Q: What does r2SCAN+D3(BJ) give for InAlPAs (P3m1) (+3% uniaxial strain along [1-100])?
A: The volume is 24.2 Å³ per atom.

Q: What does HSEsol give for MnNi5Ga4 (P4/mmm)?
A: The volume is 11.8 Å³ per atom.

Task: estimate the MACE-MPA-0 (machine-learned potential) result for nickel germanide (C2/m) ((001) biaxial strain, ε = +0.5%).
Answer: volume 13.7 Å³ per atom
As measured, unstrained NiGe (Pnma) has a volume of 13.40 Å³/atom (diffraction).

Task: estimate the LDA result for carbon diselenide (P-3m1).
Answer: volume 15.6 Å³ per atom

Task: estimate the optB86b-vdW result for helium (Fm-3m) (under 4.5 GPa).
Answer: volume 8.8 Å³ per atom

Task: estimate the rSCAN result for the Hf-Pt-Al compound Hf6PtAl2 (P-62m) (+1.6% strain applied along the [1-100] axis).
Answer: volume 20.1 Å³ per atom

Task: estimate the OFR2 result for Nb3B4 (niobium boride) (Immm).
Answer: volume 10.4 Å³ per atom
When it is measured, the volume is 10.97 Å³/atom (diffraction).

Q: What does r²SCAN give for ordered ZnSnAs1.5P0.5 (C2)?
A: The volume is 24.6 Å³ per atom.

Task: estimate the PBEsol result for the Co-Ni-Al compound CoNi4Al5 (P3m1) (under 2 GPa).
Answer: volume 12.3 Å³ per atom

Q: What does MACE-MPA-0 (machine-learned potential) give for copper vanadium selenide (Imm2)?
A: The volume is 22.2 Å³ per atom.

Task: estimate the PBEsol result for LaSc3As4Te4 (Pm).
Answer: volume 23.1 Å³ per atom

Task: estimate the MACE-MPA-0 (machine-learned potential) result for the Nb-Cu-Ni compound Nb2Cu3Ni (P6_3/mmc).
Answer: volume 13.7 Å³ per atom